Calculated properties

In2O2(CO3) [Cm]; HSE06 hybrid DFT; calculated direct gap Eg^dir 3.58 eV
Li8(O2)(PO4)2 [C2/m]; HSE06 hybrid DFT; calculated direct gap Eg^dir 5.96 eV
ScBe (B2) (Be richness: 0.2); PBE surface energies in the Wulff construction; contribution of {100} facets to the total surface area 56.4 %
Be2MgN2 [Pnma]; HSE06 hybrid DFT; calculated band gap 5.32 eV
CuGaO2:Mg ([Mg] = 10^20.7 cm⁻³, growth temperature 570 °C, anion share 0.7, Cu share 1); our DFT code (r²SCAN); log10 of the hole concentration in cm⁻³ 19.20
NV⁻ in (−0.8, −0.8, −0.4)%-strained diamond; r²SCAN with broken-symmetry determinants; energy of the singlet state above the triplet 0.30 eV
Be-doped (10^19.25 cm⁻³) BAs alloyed with 15% BP and grown at 900 °C with an anion share of 0.35; our DFT code (r²SCAN); log10 of the hole concentration in cm⁻³ 19.25; acceptor ionisation energy 0.0503 eV; decimal logarithm of the solubility in atoms per cubic centimetre 19.43; μ − μ_sat -0.0853 eV
C10GeSi9 [Cm]; HSE06 hybrid DFT; calculated band gap 3.11 eV
LaLuSi [I4/mmm]; r²SCAN+rVV10; average volume per atom 26.8 Å³/atom
NiAs-type PtSb [P63/mmc]; DFT (PBE); formation energy -0.40 eV per atom; vs experiment: formation enthalpy = -105 kJ/mol, or -0.545 eV/atom (298.15 K, direct synthesis calorimetry)
N2NaV [P4/nmm]; HSE06 with spin-orbit coupling; ΔEg (smallest vertical gap minus band gap, HSE06 with SOC) 0.00 eV; HSE06 energy gap without minus with spin-orbit interaction 0.02 eV
35 nm Si:P ([P] = 6×10²⁰ cm⁻³) on Si:B ([B] = 2×10¹⁷ cm⁻³) after a 1250 °C/0.0036 s anneal; our DFT code (PBEsol); R_sheet 128 Ω/sq; active doping level at the surface 40.5 10¹⁹ cm⁻³
LaPt4Rb(0001) slab [P-3m1]; r²SCAN+rVV10; surface formation energy 0.61 J m⁻²
copper on the (111) face of nickel (temperature 220 °C, pressure 100 Pa); RPBE; minimum energy change for swapping with a second-layer atom 0.28 eV; activation barrier for the O + H reaction 1.10 eV; Ea(OH + H) 0.97 eV
GaNiYb [Pnma], H_i; r2SCAN meta-GGA; H binding energy (one added atom) 0.35 eV; change in cell volume induced by one extra hydrogen atom 2.5 Å^3; M_tot(host cell + one H atom) − M_tot(host cell) 0.00 Bohr magnetons
As2Mn3Sc3Si [P-62m]; r2SCAN meta-GGA; formation energy -0.92 eV per atom
monovacancy in HfO2 (polar phase, CN = 4 site, Δμ(O) = −2 eV); VASP (PBEsol, Makov-Payne) (remark: Fermi level 2 eV below the conduction edge); ΔE_form 3.72 eV
KO4RbW [C2/m]; r2SCAN meta-GGA; electron self-trapping energy 0.94 eV; electron polaron level below the CBM 2.52 eV; energy level below the CBM of an electron self-trapped on W 2.52 eV
GeInO6Sb [P312]; r²SCAN+rVV10; calculated density 6.66 g/cm^3; E_coh 4.77 eV per atom
TiC/HfO2(2.1 nm)/SiO2(0.5 nm) (cap plane: 1 Sc, O-plane vacancies: 3, contact-plane vacancies: 4, 2nd plane: 3 N + 1 O); our DFT code (PBE); Vth 0.337 V; common logarithm of the gate leakage current per unit area -4.25 A/cm²; channel sheet carrier density 6.16 10¹²/cm²; gate effective work function 4.54 eV; W_sep 8.89 J m⁻²
Ge2La2RhRu(001) slab [P-4m2]; r2SCAN meta-GGA; work function Φ 2.10 eV
AlHf2 [I4/mcm]; r2SCAN meta-GGA; calculated density 10.50 g/cm^3; energy above the convex hull of competing phases 37 meV per atom; E_coh 5.75 eV per atom; density of states at the Fermi level 0.87 per eV per atom; vs experiment: density = 10.283 g/cm³ (X-ray)
AgBi2O6 [P2_1/c]; r2SCAN meta-GGA; calculated density 8.38 g/cm^3; E_coh 3.38 eV per atom; density of states at the Fermi level 0.295 per eV per atom
NaLaBe4N4 [I422]; an optimally tuned hybrid (PBE-based); optimally tuned short-range exact-exchange fraction 22.9 %; spread Ω of the Wannier function used in the optimal tuning 1.56 Å²